{"compound": "ScRh2B2", "space_group": "I4/mmm", "method": "r2SCAN", "cell volume per atom [Å3/atom]": 11.9}
{"compound": "BiP2O6", "space_group": "Cmcm, no. 63", "method": "r2SCAN", "per-atom electron population of the occupied Bi(6s) states": 1.8, "occupied Bi 6s band center relative to the Fermi level [eV]": -10.30, "per-atom electron population of the occupied Bi(6p) states": 1.7, "occupied Bi 6p band center relative to the Fermi level [eV]": -4.28, "per-atom electron population of the occupied P(3p) states": 1.0, "occupied P 3p band center relative to the Fermi level [eV]": -7.65}
{"compound": "V6FeSn", "space_group": "Pm-3, no. 200", "method": "r2SCAN", "largest sphere-integrated spin magnetic moment [Bohr magnetons]": 2.28}
{"compound": "CsRbSiTe3", "space_group": "C2/m, no. 12", "method": "r2SCAN+rVV10", "n-type DOS effective mass [m₀]": 1.0, "effective density of states in the conduction band at 300 K [per cm³]": 2.5e+19, "energy separation between the two lowest conduction bands [eV]": 1.03, "hole effective mass [m₀]": 1.5, "m*_DOS,h [m₀]": 1.7, "valence band effective density of states Nv at 300 K [per cm³]": 5.4e+19}
{"compound": "Sc3Mn3Al7Si5", "space_group": "P63/mmc", "method": "r2SCAN", "N(EF) [per eV per atom]": 0.14}
{"compound": "Ba2Ag3In4Al", "space_group": "P-4m2, no. 115", "method": "r2SCAN", "interband imaginary permittivity ε″ at 0.5 eV": 82, "interband imaginary permittivity ε″ at 0.75 eV": 40, "interband imaginary permittivity ε″ at 1 eV": 25, "interband imaginary permittivity ε″ at 1.25 eV": 22, "interband imaginary permittivity ε″ at 1.5 eV": 19, "interband imaginary permittivity ε″ at 2 eV": 13}
{"compound": "tantalum diselenide", "space_group": "C2/m, no. 12", "measured": "TaSe2 (P63/mmc): band gap = 0 eV (a metal, no gap)", "method": "r2SCAN+rVV10", "calculated Eg (with SOC) [eV]": 0.00}
{"compound": "V5Te8", "space_group": "C2/m, no. 12", "method": "r2SCAN+rVV10", "magnetic moment per atom [Bohr magnetons per atom]": 0.71}
{"compound": "La2ScMg5", "space_group": "I4/mmm, no. 139", "method": "r2SCAN", "mean Bader atomic volume of lanthanum [Å³]": 31.9, "mean Bader atomic volume of scandium [Å³]": 21.3, "mean Bader atomic volume of magnesium [Å³]": 25.9}
{"compound": "Zr8C3N3S2", "space_group": "P-3m1, no. 164", "method": "r2SCAN", "per-atom electron population of the occupied Zr(4d) states": 2.7, "occupied Zr 4d band center relative to the Fermi level [eV]": -3.78, "per-atom electron population of the occupied C(2p) states": 3.3, "occupied C 2p band center relative to the Fermi level [eV]": -3.41, "per-atom electron population of the occupied N(2p) states": 4.1, "occupied N 2p band center relative to the Fermi level [eV]": -5.32}
{"compound": "Pd5SiBi", "space_group": "P4/mmm, no. 123", "method": "r2SCAN", "bare conduction-electron plasma energy Ep [eV]": 4.30, "minimum unscreened plasma energy over polarizations [eV]": 4.18, "plasmonic figure of merit −ε′/ε″ at 633 nm": 0.29, "solar-weighted absorptance of an optically thick sample [%]": 38, "visible light transmittance of a 10 nm film [%]": 24, "width of the photon-energy range with hyperbolic dispersion [eV]": 0.00}
{"compound": "FeRu4Ir7", "space_group": "P-1, no. 2", "method": "r2SCAN", "density of states at the Fermi level with spin-orbit coupling [per eV per atom]": 0.94, "cohesive energy per atom with spin-orbit coupling (SOC) [eV atom⁻¹]": 6.19}
{"compound": "Hf2Pd4In3", "space_group": "P-3m1, no. 164", "method": "r2SCAN", "minimum Hf–Pd interatomic distance [Å]": 2.75, "minimum Pd–In interatomic distance [Å]": 2.76}
{"compound": "LaCuSn3", "space_group": "Cmmm, no. 65", "method": "r2SCAN", "reflectivity at 450 nm [%]": 54, "reflectivity at 550 nm [%]": 56, "reflectivity at 633 nm [%]": 57, "reflectivity at 650 nm [%]": 58}
{"compound": "AmCl4", "space_group": "P-1, no. 2", "method": "r2SCAN+rVV10", "CBM effective mass [m₀]": 42.00}
{"compound": "Y6Pd2In", "space_group": "Immm, no. 71", "method": "r2SCAN", "resistivity × MFP, worst axis [×10⁻¹⁶ Ω m²]": 52.6}
{"compound": "NpRh3Zn2", "space_group": "P-3m1, no. 164", "method": "r2SCAN", "unsigned on-site spin magnetic moment (Np, w/ SOC) [Bohr magnetons]": 2.80, "total spin moment (SOC included) [μB per formula unit]": 2.93}
{"compound": "Li12Mn2O9", "space_group": "P1, no. 1", "method": "r2SCAN+U", "magnetic polarization J [T]": 0.42}
{"compound": "Cs4NaNp3Se8", "space_group": "R-3m, no. 166", "method": "r2SCAN+rVV10", "heat of formation [eV atom⁻¹]": -1.65}
{"compound": "LiYMgCl6", "space_group": "P-31c", "method": "r2SCAN", "size of the Cl NMR quadrupolar coupling CQ [MHz]": 12.6, "highest Cl NQR frequency [MHz]": 6.41}
{"compound": "Ru2GaB2", "space_group": "I4/mmm, no. 139", "method": "r2SCAN", "remark": "metallic, and in good metals electrons carry most of the heat", "bulk modulus divided by modulus of rigidity": 1.88, "longitudinal elastic wave velocity (vl) [km/s]": 6.95, "transverse sound velocity [km/s]": 3.88, "Debye sound velocity vD [km/s]": 4.32, "Debye temperature θD [K]": 582, "glass limit of κ_lat [W/(m K)]": 1.7}
{"compound": "NaPb2PuO6", "space_group": "R3", "method": "r2SCAN", "minimum Pu–O interatomic distance [Å]": 2.00, "minimum Na–O interatomic distance [Å]": 2.32, "minimum Pb–O interatomic distance [Å]": 2.52}
{"compound": "CsH3P2O6", "space_group": "P-1", "method": "r2SCAN shifted to the HSE06 gap", "long-wavelength limit of the optical refractive index n∞": 1.57, "optical dielectric constant": 2.46, "index of refraction at 589 nm": 1.58, "static electronic birefringence": 0.031, "birefringence at 589 nm": 0.031, "Abbe no.": 63}
{"compound": "Ta3SeBr4Cl3", "space_group": "P3m1, no. 156", "method": "r2SCAN+rVV10", "EFG Vzz (Cl) [×10²¹ V/m²]": -6.14, "ηQ(Cl)": 0.30, "size of the Cl NMR quadrupolar coupling CQ [MHz]": 12.1, "highest Cl NQR frequency [MHz]": 6.16}